compound, space group, case, method, remark, result, measured
La2MgZnN, P4/mmm, -, HSE06 hybrid DFT, -, lowest optical phonon at the zone centre (negative if imaginary) -96.94 cm⁻¹, -
Sn₂Pb₃Si₃, No. 35, "+1% biaxial strain in the (001) plane, other dimensions held", r2SCAN meta-GGA, -, lowest optical phonon at the zone centre (negative if imaginary) 20.04 cm⁻¹, -
Cs₂Rb₂BeAs₂, No. 166, -, r2SCAN meta-GGA, -, density 3.430 g/cm³; mean distance to the nearest neighbour 2.974 Å; lattice constant a 5.997 Å; lattice constant c 27.77 Å; mean distance from As to its nearest neighbour 2.074 Å, -
In4Al2As3Sb3, P3m1, on the lattice of In4Al2P3Sb3, MACE-MPA-0 (machine-learned potential), without LO-TO splitting, top optical phonon 346 cm⁻¹, -
Ga2Al4N5As, Cm, -, r2SCAN meta-GGA, -, volume 12 Å³ per atom, -
Mg₄RhPd, No. 123, -, r²SCAN+SOC, doubtful: it includes the strain energy of another functional's geometry, energy of formation -0.5 eV per atom, -
high-temperature tetragonal NbPO₅, -, -, DFT-LDA, -, calculated smallest direct gap 3.529 eV, -
GaAl3N4, P-43m, -, GW (G₀W₀@r²SCAN), -, calculated smallest direct gap 4.922 eV, "GaAl3N4 (alloy, P63mc): band gap = 5.2 eV (film, doped, 295 K, photoluminescence)"
Ag5Cu3, P4/mmm, -1.5% uniaxial strain along [110], DFT (PBEsol), without LO-TO splitting, top optical phonon 233 cm⁻¹, -
PdCd, No. 62, -, r2SCAN meta-GGA, -, density of states within about 0.2 eV of the Fermi level 0.376 states/eV per atom, -
NaO₃, No. 4, at 20 GPa, r2SCAN meta-GGA, -, mean distance to the nearest neighbour 1.537 Å; shortest distance from O to its first shell of neighbours 1.324 Å; longest distance from O to its first shell of neighbours 1.343 Å, -
MgNbNi₂, No. 123, -, AM05, -, lowest optical phonon at the zone centre (negative if imaginary) 153.0 cm⁻¹, -
Mg₃Ta₂NbN₆, No. 12, -, rev-vdW-DF2, doubtful: it includes the strain energy of another functional's geometry, energy of formation -1.2 eV per atom, -
BeCdGe₂As₄, No. 82, +1% uniaxial strain along [001], r2SCAN meta-GGA, without LO-TO splitting, top optical phonon 469 cm⁻¹, -
Lu2BiSbO6, R3, "+1% biaxial strain in the (0001) plane, other dimensions held", r2SCAN meta-GGA, doubtful, calculated band gap 3.6 eV, -
CaCuAl6, P4/mmm, -, HSE06 hybrid DFT, -, bulk modulus 72 GPa, -
TeSe₂, No. 12, "+2% uniaxial strain along [001], other dimensions held", optB86b-vdW, doubtful: it relaxed to a cell whose proportions differ from the given one's by over 8%; without LO-TO splitting, top optical phonon 168 cm⁻¹, -
CsLiS, P4/nmm, -, PET-OMAD-S (machine-learned potential), -, elastic constant C44 16.06 GPa; Poisson's ratio (Hill average) 0.207; longitudinal speed of sound in a polycrystal 3.352 km/s; transverse speed of sound in a polycrystal 2.037 km/s; elastic Debye temperature 229.3 K, -
SiTe₂, No. 122, +1.6% uniaxial strain along [001], DFT-LDA, doubtful: it relaxed to a cell whose proportions differ from the given one's by over 8%, "energy relative to the unstrained cell 0.150 meV/atom; uniaxial stress, positive in tension 0.052 GPa", -
Mn₂PdGe, No. 123, -, DFT (PBEsol), -, volume 13 Å³ per atom, -
Be5Pt, F-43m, -1.2% biaxial strain in the (001) plane, AM05, -, "energy relative to the unstrained cell 3.714 meV/atom; mean in-plane stress, positive in tension -5.752 GPa", -
CoTeI, No. 59, at 3 GPa, r²SCAN+rVV10, -, volume 24 Å³ per atom, -
CaLiIn₅, No. 123, -, DFT (PBEsol), -, energy of formation -0.3 eV per atom, -
SrMgZnGa₂, No. 119, +1.5% biaxial strain in the (110) plane, vdW-DF-cx, -, lowest optical phonon at the zone centre (negative if imaginary) 85.20 cm⁻¹, -